First-principles data

CoNi (0001) surface [R-3m, No. 166], 8.0 Å thick film
functional: DFT-HSE06
remark: doubtful: it includes the strain energy of another functional's geometry
surface energy per unit area: 1.1 J/m²

rhombohedral BaTiO3 [R3m, No. 160], chromium-on-titanium substitution, Cr doping level: 7.14%
functional: DFT-PBEsol
cell spin magnetic moment: 2 Bohr magnetons
largest atomic spin magnetic moment: 1.581 Bohr magnetons

MgPdGa [P-62m]
functional: DFT (LDA)
remark: doubtful: it includes the strain energy of another functional's geometry
formation energy: -0.6 eV per atom

Hf4NbC2N3 [I4mm], neutral H interstitial, 50-atom cell, from the pure elements
functional: DFT-PBEsol
E_form: 1.4 eV

PuP [Fm-3m, No. 225]
functional: BEEF-vdW
total magnetic moment per atom: 2.5 μB per atom
experimental value: saturation moment per atom = 0.21 μB (NaCl type, magnetization)

La2PtPdP2 [P-6m2, No. 187], selenium-on-phosphorus substitution (next to 3 Pd), 1/8 substitution
functional: DFT-HSE06
N(E) within ~0.4 eV of EF: 0.353 states/eV per atom

SrTiO3 [P21/m, No. 11]
functional: DFT-PBEsol
volume: 16 Å3/atom
experimental value: SrTiO3 (Pm-3m): volume = 11.91 Å³/atom (diffraction)

Sc5MoN6 [C2/m, No. 12]
functional: HSE12s
N(E) within ~0.4 eV of EF: 0.297 states/eV per atom

Ta4GaSe4S4 [F-43m, No. 216]
functional: PET-MAD-S 1.6 (machine-learned potential)
formation energy: -1.0 eV per atom

Ni5As [C2/m, No. 12]
functional: DFT-r2SCAN
shortest nearest-neighbor distance: 2.279 Å

FeCo5Pd [R3m]
functional: PBEsol+DMFT
largest paramagnetic-state d-shell local moment at long times: 1.611 Bohr magnetons
max. d-shell μ_inst: 2.316 Bohr magnetons
quasiparticle mass renormalisation: 2.505

PuOCl (100) surface [P4/nmm, No. 129], 3.9 Å thick film
functional: DFT-PBEsol
remark: doubtful
N(E) within ~0.2 eV of EF: 1.754 states/eV per atom
spin polarisation near the Fermi level: 100 %

Pd3Au2In2Sn (11-20) surface [R3m, No. 160], 4.4 Å thick film
functional: DFT-PBEsol
⟨dNN⟩: 2.666 Å
slab thickness between the outermost nuclei: 2.987 Å
shortest nearest-neighbor distance: 2.625 Å

ordered Sn0.25Ge0.75Te [R3m, No. 160], mercury-on-germanium substitution, 1/12 substitution
functional: DFT-PBEsol
calculated occupied-unoccupied gap: 0.000 eV

Mg3Pt12Bi [P4/mmm, No. 123], neutral missing platinum atom (site 1 of 5), pure-element reservoirs, 32-atom supercell
functional: mBEEF
remark: doubtful: it includes the strain energy of another functional's geometry
E_form: 2.5 eV

Sc2GaAlN4 [C2/m], (010) surface, 6.1 Å film
functional: DFT-PBEsol
surface energy per unit area: 2.4 J/m²

CdZn4S3Te2 [Imm2], (010) surface, 6.1 Å film
functional: HISS+SOC
calculated lowest direct band-gap energy E_dir: 2.012 eV

BaGa2Ge2 (010) surface [Cmcm, No. 63], 10.7 Å thick film
functional: DFT-r2SCAN
surface energy per unit area: 0.7 J/m²

Sn5GeSe6 [C2/m, No. 12]
functional: DFT-PBEsol
frequency of the lowest Γ-point optical mode (negative values denote imaginary frequencies): -35.57 cm-1

MnFe2Ni3 [P4/mmm, No. 123], copper-on-nickel substitution (site 3 of 4), Cu doping level: 16.7%
functional: PBEsol+DMFT
largest paramagnetic-state d-shell local moment at long times: 2.398 Bohr magnetons
max. d-shell μ_inst: 2.909 Bohr magnetons

TiCoP [Pnma], (010) surface, 3.5 Å film
functional: DFT-PBEsol
surface energy per unit area: 2.8 J/m²

Pt7Ni4 (100) surface [P-1, No. 2], 9.1 Å thick film
functional: SevenNet-0 (machine-learned potential)
surface energy per unit area: 1.8 J/m²

Fe3N2 (001) surface [Pnma, No. 62], 22.0 Å thick film
functional: DFT-HSE06
N(E) within ~0.2 eV of EF: 0.117 states/eV per atom
spin polarisation near the Fermi level: -54.21 %
largest atomic spin magnetic moment: 3.615 Bohr magnetons

NiNbP2 (11-20) surface [P63/mmc, No. 194], 8.4 Å thick film
functional: HSE12
remark: doubtful: it includes the strain energy of another functional's geometry
surface energy per unit area: 2.1 J/m²